DFT results

DFT (PBEsol) predicts that MgAgHg2Te4 (Ama2) has a density of states within about 0.4 eV of the Fermi level of 0.442 states/eV per atom, a shear modulus (Hill average) of 9.36 GPa, a Young's modulus (Hill average) of 26.14 GPa, a Poisson's ratio (Hill average) of 0.397, a longitudinal speed of sound in a polycrystal of 2.883 km/s and a transverse speed of sound in a polycrystal of 1.193 km/s.
r2SCAN meta-GGA gives Cd3MgS2Te2 (#25) (+1.6% biaxial strain in the (100) plane) a lattice constant a of 4.472 Å, a lattice constant b of 4.350 Å, a lattice constant c of 12.29 Å, a density of 4.729 g/cm³, a mean distance to the nearest neighbour of 2.656 Å and a shortest distance from Mg to its first shell of neighbours of 2.525 Å.
DFT-LDA predicts that Fe2CoNi (#123) (-4.5% biaxial strain in the (110) plane, other dimensions held) has a calculated band gap of 0.00 eV.
SCAN+rVV10 gives CZTS (#26) (remark: doubtful: it includes the strain energy of another functional's geometry) a formation energy of -0.54 eV/atom. As measured, Cu2ZnSnS4 (I-4) has a formation enthalpy of -467.6 kJ/mol, or -0.6058 eV/atom.
r2SCAN meta-GGA predicts that TaNi3 (P63/mmc) has a formation energy of -0.32 eV/atom.
DFT (PBEsol) predicts that Rb2TeCl4Br2 (#139) (+1.6% uniaxial strain along [110]) has a volume of 31.0 Å³/atom.
TM predicts that Ru3Ni5 (#65) (remark: doubtful: it includes the strain energy of another functional's geometry) has a formation energy of 0.15 eV/atom.
rev-vdW-DF2 predicts that TiP2O6F2 (#164) (remark: doubtful) has a hole mass (harmonic mean over directions) of 1.962 m_e.
TM predicts that Mn4Fe2GeSi (#115) (remark: doubtful) has a density of states within about 0.2 eV of the Fermi level of 0.356 states/eV per atom, a spin polarisation near the Fermi level of 79.38 % and a largest spin moment on one atom of 2.381 μB.
WC gives Co3GaC (Pm-3m) a calculated band gap of 0.00 eV.
PET-OMat-S (machine-learned potential) predicts that wurtzite mercury sulfide (#186) has a volume of 27.0 Å³/atom. Experiment gives HgS (F-43m) a volume of 25.05 Å³/atom (diffraction).
HSE06 hybrid DFT gives Ti2Ag2CoCuAl2 (P-4m2) a density of states within about 0.2 eV of the Fermi level of 0.344 states/eV per atom and a spin polarisation near the Fermi level of -27.77 %.